Q: What does PET-OMat-S (machine-learned potential) give for the (010) surface of TiTaAl4 (Amm2) (9.7 Å film)?
A: The surface energy is 1.75 J m-2.

Task: estimate the PBE result for Sc3In2N5 (I4/mmm) (remark: doubtful: the gap is so narrow that the bands may be inverted).
Answer: electron effective mass m* 0.25 m_e

Q: What does PBE give for L12 Pt3Mn?
A: The net spin moment is 1.10 μ_B/atom.
Experimentally, it has a saturation moment per atom of 1.01 μB (Cu3Au type, 0 K, ordered state).

Q: What does PBEsol give for the (111) surface of antifluorite Li2Se (Fm-3m) (3.4 Å film)?
A: The EA is 1.63 eV.

Q: What does PBEsol give for a (110) slab of MnPtAs (F-43m) (8.4 Å thick film)?
A: The average nearest-neighbor distance ⟨dNN⟩ is 2.510 angstrom, the vertical distance between the film's topmost and bottommost nuclei is 6.448 angstrom and the min. internuclear distance is 2.461 angstrom.

Q: What does SCAN give for a (0001) slab of dhcp aluminum (7.1 Å thick film)?
A: The surface energy is 0.90 J m-2.
In the lab, Al (Fm-3m) shows a mean surface energy of 1.08 J/m² (solid at melting point).

Task: estimate the PBEsol result for O substituting for F (O(F)) in K2PtF6 (potassium hexafluoroplatinate(IV)) (P-3m1) (8.33% O doping) (remark: doubtful).
Answer: calculated max. energy gap near EF 1.328 eV

Task: estimate the r2SCAN+rVV10 result for a 2D sheet of 2H-tungsten disulfide (P6_3/mmc) (2-layer).
Answer: EA 3.99 eV
Experimentally, WS2 (R3m) has an electron affinity of 3.62 eV (film, 1 layer, inverse photoemission with UPS).

Task: estimate the PBE result for the (010) surface of LiAg2Br3 (Cmmm) (8.4 Å film).
Answer: EA 3.97 eV

Q: What does WC give for a neutral vacancy on the N sublattice (V(N)) (next to 3 Ge) in Ge3Si3N8 (R3) (supercell of 28 atoms)?
A: The cell spin magnetic moment is 0.916 μB and the largest atomic spin magnetic moment is 0.154 μB.

Task: estimate the PET-OMat-S (machine-learned potential) result for a neutral Si vacancy (next to 4 Hf and 4 Si) in C49 HfSi2 (Cmcm) (30-atom cell, Hf-rich).
Answer: ΔEf 0.71 eV

Q: What does HSE06 give for the (11-20) surface of PbSn2Se3 (P-3m1) (4.2 Å film)?
A: The EA is 3.30 eV.

Task: estimate the LDA result for a (100) slab of InGaAlAs3 (Imm2) (6.2 Å thick film).
Answer: EA 4.94 eV

Q: What does PBEsol give for Si substituting for Al in Mo2CuNiAl8 (P4/mmm) (1 in 16)?
A: The DOS near EF (about ±0.4 eV) is 0.199 states/eV per atom.

Task: estimate the PBEsol result for hexagonal nickel selenide (P6_3/mmc).
Answer: V/N 14.7 Å³/atom
Experimentally, it has a volume of 15.51 Å³/atom (diffraction).

Task: estimate the PBEsol result for Ni2Cu3Ag (Amm2).
Answer: mixing energy relative to NiCu2 and NiAg2 in the I4/mmm structure 37.54 meV per atom

Q: What does revPBE give for a (001) slab of orthorhombic dimolybdenum carbide (10.4 Å thick film)?
A: The DOS near EF (about ±0.2 eV) is 0.737 states/eV per atom.

Task: estimate the rSCAN result for SrZn2Sb2 (P-3m1).
Answer: DOS near EF (about ±0.4 eV) 0.035 states/eV per atom

Q: What does PBEsol give for a film, in (100) orientation, of Te (tellurium) (~11 Å thick)?
A: The a-axis lattice constant is 3.143 angstrom, the b is 4.460 angstrom, the average nearest-neighbor distance ⟨dNN⟩ is 3.058 angstrom and the vertical height h between the lowest and highest atoms is 8.551 angstrom.

Q: What does PET-OMAD-S (machine-learned potential) give for a (010) slab of TiNbGe2 (Cmmm) (9.4 Å thick film)?
A: The surface energy is 1.13 J m-2.

Task: estimate the SCAN result for Cd (cadmium) (Fm-3m) (remark: doubtful).
Answer: average band velocity magnitude at EF 13.91 10⁵ m/s

Task: estimate the CHGNet 0.3.0 (machine-learned potential) result for MgCoF4 (Cmmm).
Answer: lowest zone-center optical phonon frequency (negative if imaginary) 70.95 cm^-1

Q: What does WC give for a neutral vacancy on the As sublattice (V(As)) in CuPt-ordered Ga2PAs (supercell of 28 atoms) (remark: doubtful)?
A: The cell spin magnetic moment is 0.000 μB and the largest atomic spin magnetic moment is 0.000 μB.

Q: What does r2SCAN give for In3PSbAs (Pmm2)?
A: The V/N is 29.6 Å³/atom.

Task: estimate the r2SCAN result for CuAu-ordered InGaSb2 (P-4m2) (remark: doubtful: it includes the strain energy of another functional's geometry).
Answer: mixing energy relative to InSb and GaSb in the F-43m structure 18.45 meV per atom

Q: What does PBEsol give for the (100) surface of YTiGe (P4/nmm) (10.0 Å film)?
A: The surface energy is 1.73 J m-2.

Q: What does PBE give for the (0001) surface of InGaO3 (R-3) (4.8 Å film)?
A: The IP is 5.29 eV.

Task: estimate the r2SCAN result for a (100) slab of CuBiS2 (Pnma) (15.4 Å thick film) (remark: doubtful: it includes the strain energy of another functional's geometry).
Answer: surface energy 0.36 J m-2

Task: estimate the rev-vdW-DF2 result for a neutral B self-interstitial (B(i)) in BN (boron nitride) (P-6m2) (in-plane strain: -3% biaxial, plane: (0001), cell size: 36 atoms, μ_B at the B-rich limit).
Answer: ΔEf 6.01 eV

Task: estimate the PBE result for Ta2O5 (tantalum pentoxide) (Pmmn).
Answer: V/N 14.1 Å³/atom
Experiment gives Ta2O5 (Pmmm) a volume of 12.73 Å³/atom (diffraction).

Task: estimate the revPBE+D3(BJ) result for a (111) slab of cubic lithium sulfide (6.6 Å thick film).
Answer: EA 0.98 eV

Q: What does revPBE give for a (110) slab of Ca3BN3 (P4/mmm) (7.6 Å thick film)?
A: The IP is 2.40 eV.